First-principles data

arsenic selenide (C2/m), +1.5% uniaxial strain along [100] | r²SCAN+D3(BJ) | lowest optical phonon at the zone centre (negative if imaginary) 45.31 cm⁻¹
TaNi2Si3 (P-4m2) | DFT-LDA | volume 14 Å³/atom
Ga5PAs2Sb2 (Imm2) | GGA-PBEsol | energy of formation -0.2 eV/atom
WPt3 (Pmmm) | GGA-PBEsol | density of states within about 0.2 eV of the Fermi level 0.631 states/eV per atom | mean Fermi velocity 5.765 10⁵ m/s | Drude plasma energy (mean over directions) 6.599 eV | resistivity times mean free path, ρλ (mean over directions) 7.549 10⁻¹⁶ Ω m²
ScCd2 (P6/mmm), on the lattice of YCd2 | r2SCAN meta-GGA | resistivity times mean free path, ρλ (in the basal plane) 13.47 10⁻¹⁶ Ω m² | resistivity times mean free path, ρλ (along c) 8.685 10⁻¹⁶ Ω m²
MgHg2Te3 (I-4m2) | PET-MAD-S 1.6 (machine-learned potential) | bulk modulus 38 GPa
Ti2PtCuAl2 (P-6m2) | DFT-LDA (remark: doubtful: it includes the strain energy of another functional's geometry) | energy of formation -0.6 eV/atom
ε-titanium monoxide, +3% biaxial strain in the (0001) plane | WC | density of states within about 0.2 eV of the Fermi level 0.157 states/eV per atom
Ti3ReNi2 (P4/mmm), +1.5% uniaxial strain along [100] | HSE06 hybrid DFT | lowest optical phonon at the zone centre (negative if imaginary) 98.68 cm⁻¹
SrMg7O8 (P3m1) | BEEF-vdW | lowest optical phonon at the zone centre (negative if imaginary) 108.0 cm⁻¹
SbS2 (C2/m) | SCAN+rVV10 | volume 23 Å³/atom
CaYB4 (P6/mmm) | revTPSS | density of states within about 0.2 eV of the Fermi level 0.259 states/eV per atom
Fr5CuO2Po (P4/mmm), +1.5% uniaxial strain along [110] | r2SCAN meta-GGA | lattice constant a 6.174 Å | lattice constant c 9.704 Å | density 6.374 g/cm³ | mean distance to the nearest neighbour 2.774 Å | shortest distance from O to its first shell of neighbours 1.791 Å | longest distance from O to its first shell of neighbours 1.791 Å
SrSnSSe (Pmm2) | r2SCAN meta-GGA | mean electron mass 0.31 m_e
In3Al2P4Sb (R3m), +4.5% biaxial strain in the (0001) plane, other dimensions held | r2SCAN meta-GGA (remark: without LO-TO splitting) | top optical phonon 414 cm-1
Sn4Se3S (Cm) | LAK | theoretical band gap 0.6 eV; vs experiment: Sn4Se3S (alloy, Pnma): band gap = 0.94 eV (300 K)